First-principles data

- intermetallic Rh3Sn (space group Pm-3m): vdW-DF3-opt2 (remark: doubtful: it includes the strain energy of another functional's geometry) total-energy difference E − E_P63/mmc 22.14 meV per atom
- LaBi4AgS8 (lanthanum bismuth silver sulfide) (space group R3m): DFT-PBEsol lowest zone-centre optic mode frequency (negative when imaginary) 33.47 cm^-1, mean clamped-ion dielectric constant 9.081, isotropically averaged refractive index n(λ → ∞) 3.014
- Ga4N2PAs (space group P-42m): DFT-r2SCAN (remark: without LO-TO splitting) maximum zone-center phonon frequency (no LO-TO splitting) 486 cm^-1
- Sc6SiSn2Te3 (space group C2/m): PET-OMAD-S (machine-learned potential) atomic volume 24 A^3/atom
- YMoO3 (yttrium molybdenum oxide) (space group Pnma): DFT-HSE06 (remark: not the ground state) maximum site-projected spin moment 1.926 Bohr magnetons
- zirconium(IV) selenide (space group R-3m): SCAN calculated minimum direct energy gap 1.398 eV; vs expt.: ZrSe2 (P-3m1): smallest direct gap 1.61 eV
- Pd3Cu (space group I4/mmm): DFT-HSE06 E_form -0.1 eV/atom
- Hf2BC (space group Amm2): rev-vdW-DF2 E_form -0.6 eV/atom
- B2BaHfO6 (space group R-3): DFT-PBEsol elastic tensor component C33 87.28 GPa, elastic tensor component C44 23.77 GPa, Voigt-Reuss-Hill Poisson ratio ν_VRH 0.319, longitudinal sound speed in the polycrystalline material 5.215 km s⁻¹, aggregate shear-wave velocity VS 2.688 km s⁻¹, Debye temperature from elastic wave velocities 382.4 K
- RbGaH4 (rubidium gallium hydride) (space group F-43m): r2SCAN+D3(BJ)-ATM atomic volume 17 A^3/atom
- SnGe (space group P-6m2): MS1 atomic volume 29 A^3/atom
- intermetallic NiAu2CuSn2 (space group Immm), external pressure of 8 GPa: MVS DOS within ~0.2 eV of EF 0.370 states/eV per atom